Simulation summary

r2SCAN predicts that Al2Pd8Si in C2/m, no. 12 has a stiffness coefficient c46 of 15.7 GPa.
HSE06 predicts that Zn2MnWO6 in P21/c has a highest Mn on-site moment magnitude within atom-centered spheres of 4.13 Bohr magnetons.
r2SCAN predicts that Ti5Ba4KO14F in P4/mmm, no. 123 has a mean K Bader volume of 16.2 Å3, a mean Ba Bader volume of 20.0 Å3, a mean Ti Bader volume of 7.0 Å3, a mean O Bader volume of 12.3 Å3 and a mean F Bader volume of 12.6 Å3.
r2SCAN+U+rVV10 gives KTiBr4 in P-1 a CBM effective mass of 30.00 m0.
r2SCAN gives Pt4Pd3Mn2 in C2/m, no. 12 a G of 72.0 GPa, a Young's modulus of elasticity of 193 GPa, a Poisson's ratio (μ) of 0.34, a crystal density of 14.9 g/cc, a modulus of hydrostatic compression of 197 GPa and an elastic anisotropy (universal index) of 0.74.
r2SCAN gives PbZn5Pr2 in Cmcm, no. 63 a Pr 5d electron count per atom (filled states) of 2.7, a centre of gravity of the occupied Pr 5d states with respect to the Fermi energy of -1.92 eV, a Zn 3d electron count per atom (filled states) of 10, a centre of gravity of the occupied Zn 3d states with respect to the Fermi energy of -7.34 eV, a Pb 6s electron count per atom (filled states) of 1.6 and a centre of gravity of the occupied Pb 6s states with respect to the Fermi energy of -8.96 eV.
r2SCAN predicts that GaAg6Sb in P4/mmm, no. 123 has an imaginary dielectric function ε2 (interband only) at 3 eV of 9.3 and an imaginary dielectric function ε2 (interband only) at 5 eV of 4.5.
r2SCAN+U shifted to the HSE06 gap gives FeLaCaO4 in C2221, no. 20 an index of refraction for a-polarized light (589 nm) of 2.17, a refractive index n along [010] at λ = 589 nm of 2.16 and a c-axis refractive index at 589 nm of 2.16.
r2SCAN+rVV10 gives Ag2BaSiTe3Se in P1, no. 1 an E_form of -0.68 eV per atom.
HSE06 predicts that BiBaBS4 in P21/m, no. 11 has a computed minimum direct energy gap of 2.64 eV, a computed band gap with SOC of 2.12 eV and a computed Eg^dir (with SOC) of 2.20 eV. When BiBaBS4 (C2/m) is measured, the band gap is 2.34 eV (experimental value quoted from Geng et al.).
r2SCAN gives Mg2Zn15Al2 in R-3m a shortest Zn–Zn bond length of 2.52 Å, a shortest Al–Al bond length of 2.60 Å and a shortest Mg–Zn distance of 3.00 Å.
r2SCAN+U gives SnFeF4 in P21/c, no. 14 a maximum spin moment within an atomic sphere of 3.44 Bohr magnetons, a mean spin-splitting energy over the uppermost 1 eV of the occupied bands of 0.024 eV, a mean spin splitting ⟨ΔEs⟩ of the empty bands (lowest 1 eV) of 0.023 eV and an altermagnetic stabilisation energy, min E_other − min EAM of 0.0 meV per magnetic atom.
r2SCAN+U predicts that NiRaAtO6 in C2, no. 5 has an energy separation between the spin-up and spin-down valence band maxima of 0.60 eV and an opposite-spin conduction band edge above the CBM of 0.18 eV.
r2SCAN predicts that RhAl2La3O9 in P-3m1, no. 164 has a mean La Bader volume of 17.1 Å3, a mean Al Bader volume of 3.0 Å3, a mean Rh Bader volume of 10.4 Å3 and a mean O Bader volume of 11.3 Å3.
r2SCAN gives FeLa2B10 in Pbam, no. 55 a stiffness coefficient c44 of 134 GPa, a stiffness coefficient c55 of 133 GPa and a stiffness coefficient c66 of 201 GPa.
r2SCAN+rVV10 gives C16H10CuF6N2O2 in P-1 an energy separation between the spin-up and spin-down valence band maxima of 0.07 eV and an opposite-spin conduction band edge above the CBM of 1.01 eV.